First-principles data

formula, space group, method, remark, result, measured
Ca₃Sn₂O₇, "Cmc2₁, orthorhombic", G0W0 with the Bethe-Salpeter equation (from r2SCAN), -, calculated optical bandgap at the G0W0/BSE level 4.67 eV; energy of the lowest-lying direct excitonic state at the G₀W₀+BSE level 4.73 eV; calculated excitonic binding energy entering the optical bandgap 0.40 eV, -
GeSi₂O₆, "C2/c, monoclinic", G0W0 with the Bethe-Salpeter equation (from r2SCAN), "estimated for the indirect exciton, with the direct one at 7.47 eV", calculated optical bandgap at the G0W0/BSE level 7.23 eV, -
CsIO3, R3m, G0W0 with the Bethe-Salpeter equation (from r2SCAN), -, calculated optical bandgap at the G0W0/BSE level 4.80 eV; energy of the lowest-lying direct excitonic state at the G₀W₀+BSE level 4.80 eV; calculated excitonic binding energy entering the optical bandgap 0.70 eV, band gap = 4.2 eV (powder)
AgSbSO₂F₆, "P2₁/c, monoclinic", G0W0 with the Bethe-Salpeter equation (from r2SCAN), -, calculated optical bandgap at the G0W0/BSE level 3.49 eV; energy of the lowest-lying direct excitonic state at the G₀W₀+BSE level 3.57 eV; calculated excitonic binding energy entering the optical bandgap 2.68 eV, -